Computed values

Q: What does PBEsol give for O₆Pb₂SnTi in R3m, rhombohedral?
A: The average volume per atom is 13.0 Å³/atom.

Task: estimate the PBE result for fluorite-type Al2Cu in Fm-3m.
Answer: average volume per atom 16.2 Å³/atom
In the lab, Al2Cu (I4/mcm) shows a volume of 14.96 Å³/atom (diffraction).

Q: What does PBE give for GaB5P6 in Cm (+0.75% biaxial strain in the (001) plane)?
A: The average volume per atom is 13.2 Å³/atom.

Q: What does LDA give for L12 Pt₃Ti in Pm-3m, cubic?
A: The average volume per atom is 14.6 Å³/atom.
Experimentally, it has a volume of 14.80 Å³/atom (diffraction).

Q: What does SevenNet-0 (machine-learned potential) give for GeSi₅W₃ in Fmm2, orthorhombic (at 10 GPa)?
A: The average volume per atom is 13.4 Å³/atom.

Q: What does PBEsol give for KLuTe₂ in I4/mcm, tetragonal?
A: The average volume per atom is 34.6 Å³/atom.

Q: What does PBE+D3(BJ) give for In₂S₆Zn₃ in P3m1, trigonal (+1.2% biaxial strain in the (0001) plane)?
A: The average volume per atom is 21.6 Å³/atom.
Experiment gives unstrained In2S6Zn3 (P3m1) a volume of 22.29 Å³/atom (diffraction).

Q: What does PET-OMat-S (machine-learned potential) give for Chevrel phase CaMo₆S₈ (-1.6% uniaxial strain along [0001])?
A: The average volume per atom is 18.7 Å³/atom.

Q: What does EAM (force field) give for C15 TiCo2 in Fd-3m?
A: The average volume per atom is 13.1 Å³/atom.
Measurements on it find a volume of 12.55 Å³/atom (diffraction).

Task: estimate the PBE+D3(BJ) result for GeSSe in P3m1.
Answer: average volume per atom 20.8 Å³/atom

Task: estimate the PET-OMAD-S (machine-learned potential) result for AgAlTe2 in I-42d (+3% uniaxial strain along [100]).
Answer: average volume per atom 30.2 Å³/atom
In experiments on unstrained AgAlTe2 (I-42d), the volume is 29.31 Å³/atom (diffraction).

Task: estimate the MACE-MPA-0+D3(BJ) (machine-learned potential) result for 4H-SnS2 in P63mc.
Answer: average volume per atom 22.2 Å³/atom

Task: estimate the PBE result for Sr2HfZrO6 in P21/c (+1.6% biaxial strain in the (001) plane).
Answer: average volume per atom 14.3 Å³/atom

Q: What does PET-MAD-S 1.6 (machine-learned potential) give for ordered CuCl₀.₇₅Br₀.₂₅ in P3m1, trigonal (-1.2% uniaxial strain along [1-100])?
A: The average volume per atom is 19.9 Å³/atom.

Q: What does GFN1-xTB (tight binding) give for bct silicon in I4/mmm, tetragonal?
A: The average volume per atom is 23.1 Å³/atom.
As measured, Si (Fd-3m) has a volume of 20.02 Å³/atom (diffraction).

Q: What does SevenNet-l3i5 (machine-learned potential) give for CMoSnTi in Pmm2, orthorhombic (at 3 GPa)?
A: The average volume per atom is 17.3 Å³/atom.

Q: What does PBE give for Ba2SrTi3O9 in Pmm2 (+1% uniaxial strain along [010])?
A: The average volume per atom is 13.0 Å³/atom.

Task: estimate the PET-MAD-S 1.6+D3(BJ) (machine-learned potential) result for ZnSe in P4/nmm (-1.5% biaxial strain in the (001) plane).
Answer: average volume per atom 22.0 Å³/atom
When unstrained ZnSe (F-43m) is measured, the volume is 22.76 Å³/atom (diffraction).

Q: What does PBE give for Ti3IrSi4 in Pm?
A: The average volume per atom is 14.6 Å³/atom.

Task: estimate the PBEsol result for Ti2CN in Pmmn (+0.8% uniaxial strain along [100]).
Answer: average volume per atom 9.6 Å³/atom

Task: estimate the PET-MAD-S 1.6 (machine-learned potential) result for HgZn2S2Se in Imm2.
Answer: average volume per atom 22.6 Å³/atom

Task: estimate the PBE+D3(BJ) result for Ag₅CuGe₂ in Pm, monoclinic.
Answer: average volume per atom 16.3 Å³/atom

Task: estimate the SevenNet-0 (machine-learned potential) result for titanium orthosilicate (TiSiO₄) in Cmcm, orthorhombic.
Answer: average volume per atom 11.3 Å³/atom

Q: What does PBE+D3(BJ) give for AsClCuSc in R3m, rhombohedral?
A: The average volume per atom is 22.1 Å³/atom.

Q: What does PBE give for Cd₉InMn₄ in Cmcm, orthorhombic?
A: The average volume per atom is 20.5 Å³/atom.

Q: What does PBEsol give for Ag₂AlGaO₄ in C2/m, monoclinic?
A: The average volume per atom is 10.9 Å³/atom.

Task: estimate the LDA result for simple cubic Ge in Pm-3m.
Answer: average volume per atom 18.5 Å³/atom
Measurements on Ge (Fd-3m) find a volume of 22.63 Å³/atom (diffraction).

Task: estimate the PBE result for AuClTe₂ in Cmcm, orthorhombic (at 0.5 GPa).
Answer: average volume per atom 27.8 Å³/atom
Experiment gives AuClTe2 (Cmcm) at ambient pressure a volume of 26.16 Å³/atom (diffraction).

Q: What does PBE give for CuAu-ordered GaSb₀.₅As₀.₅ in P-4m2, tetragonal?
A: The average volume per atom is 26.9 Å³/atom.

Q: What does PBE give for Mo2N in I41/amd?
A: The average volume per atom is 12.1 Å³/atom.
In experiments on Mo2N (I41/amd), the volume is 11.76 Å³/atom (diffraction).

Task: estimate the LDA result for alpha-germanium telluride.
Answer: average volume per atom 25.7 Å³/atom
Experimentally, GeTe (Fm-3m) has a volume of 26.81 Å³/atom (diffraction).

Q: What does PBEsol+D3 give for In3GaSe4 in P3m1?
A: The average volume per atom is 27.3 Å³/atom.